Simulation summary

At the vdW-DF3-opt1 level, Cd₂HgS₂Te in Cm (remark: doubtful: it includes the strain energy of another functional's geometry) shows a formation energy of -0.42 eV atom⁻¹.
At the SevenNet-l3i5 (machine-learned potential) level, MoVSeTe₃ in P3m1 (remark: doubtful: it includes the strain energy of another functional's geometry) shows a formation energy of -0.40 eV atom⁻¹.
According to rigid-ion Morse (force field), TiO₂ in P6₃/mmc has a cell volume per atom of 23.3 Å3/atom. Experimentally, TiO2 (P42/mnm) has a volume of 10.39 Å³/atom (300 K, diffraction).
At the PET-OMat-S (machine-learned potential) level, HfTiGe₂O₈ in Imm2 (+0.75% biaxial strain parallel to (001)) shows a cell volume per atom of 10.9 Å3/atom.